[rSCAN] rock-salt AgCl, initial symmetry P21/m (remark: doubtful: it includes the strain energy of another functional's geometry): energy difference ΔE vs. the rock salt (B1) structure = -0.02 meV/atom
[PBE] tetragonal Al2GaGeMn2 (P4mm, #99), -0.8% biaxial strain parallel to (001): unit-cell parameter a = 3.842 Å, lattice constant c = 6.056 Å, volumetric mass density = 5.688 g/cm3, average nearest-neighbour interatomic distance = 2.563 Å, distance from gallium to the closest atom in its first coordination shell = 2.569 Å, distance from Ga to its farthest first-shell neighbor = 2.718 Å
[PET-OMat-S (machine-learned potential)] monoclinic CuGaSTe (Pm, #6): cell volume per atom = 27.0 Å³/atom
[LDA] RuCoNi2Si8 (P4mm) (remark: doubtful: it includes the strain energy of another functional's geometry): ΔHf = -0.49 eV per atom
[PBEsol] trigonal Cu3NiPt2 (P-3m1, #164): DOS within ~0.2 eV of EF = 0.846 states/eV per atom, spin polarization P close to the Fermi level = -51.34 %, max. atomic spin moment ms = 0.721 μB
[PW91] tetragonal CuPbSe2 (P4/mmm, #123): DOS within ~0.2 eV of EF = 0.599 states/eV per atom, mean Fermi velocity ⟨vF⟩ = 5.121 10⁵ m/s
[PET-MAD-S 1.6 (machine-learned potential)] IrInBi (F-43m): ΔHf = -0.12 eV per atom
[PBEsol] rhombohedral Co3PtRh (R3m, #160), -0.8% biaxial strain parallel to (0001): total magnetic moment per atom = 1.15 μ_B/atom
[PBE+U] monoclinic FeO8RbSi3 (C2, #5): total magnetic moment per atom = 0.00 μ_B/atom
[r2SCAN] SrMnO3 (P63/mmc), spins ferromagnetic: max. atomic spin moment ms = 2.827 μB; vs measured: SrMnO3 (cubic, Pm-3m): ordered moment 2.6 μB (for Mn, 77 K)
[HSE06] CdI2-type Br2Fe (remark: doubtful: the run may have ended in a false, metastable or unconverged electronic or spin state): max. atomic spin moment ms = 3.634 μB; vs measured: ordered moment 3.9 μB (for Fe)
[r2SCAN] tetragonal Co2Fe3V3 (P-4m2, #115), -0.5% biaxial strain parallel to (001) (remark: doubtful): DOS within ~0.2 eV of EF = 0.387 states/eV per atom, spin polarization P close to the Fermi level = 39.35 %, max. atomic spin moment ms = 2.761 μB
[PET-OMat-S (machine-learned potential)] monoclinic B8CuFe (C2/m, #12): ΔHf = 0.22 eV per atom
[optB86b-vdW] BaSrTi2O6 (Fm-3m): computed direct gap Eg,dir = 1.770 eV; vs measured: BaSrTi2O6 (alloy, Pm-3m): smallest direct gap 3.96 eV (film, optical transmittance)
[r²SCAN+rVV10] monoclinic Pb7S5Te2 (C2/m, #12), ε_[010] = +1.5%, uniaxial: computed direct gap Eg,dir = 0.498 eV
[PBEsol] tetragonal CoF6K2Pd (P4/mmm, #123): volumetric mass density = 4.159 g/cm3, average nearest-neighbour interatomic distance = 2.190 Å